Simulation summary

tungsten diboride [R-3m, rhombohedral] by DFT (PBEsol) => incompressibility 332 GPa [experiment: WB2 (P63/mmc): bulk modulus = 349 GPa (powder, ultrasonic)]
TiTa₄N₅ [R-3m, rhombohedral] by r2SCAN meta-GGA => mass per unit volume 13.36 g/cm3, E_compound − E_competing phases 55 meV/atom, atomisation energy per atom 7.47 eV atom⁻¹, density of states at the Fermi level 0.19 per eV per atom
MgTaN₂ [R-3m, rhombohedral] by r2SCAN meta-GGA => total magnetic moment per atom 0.00 Bohr magnetons per atom
Cs2PbW2MoO12 [C2] by r2SCAN meta-GGA => rigidity modulus 47 GPa, Young's modulus E 118 GPa
KLa₂CuMo₄O₁₆ [P1, triclinic] by HSE06 hybrid DFT => calculated band gap in the presence of spin-orbit coupling 2.78 eV
YIrAl₂ [Cmcm, orthorhombic] by r2SCAN meta-GGA => average energy of a set of vacancies 2.10 eV
MgZnAl₂As₂Te₂ [P-42₁m, tetragonal] by r2SCAN meta-GGA => incompressibility 56 GPa
CuMg7Hg23BS32 [Cm] by HSEsol => total magnetic moment per atom 0.00 Bohr magnetons per atom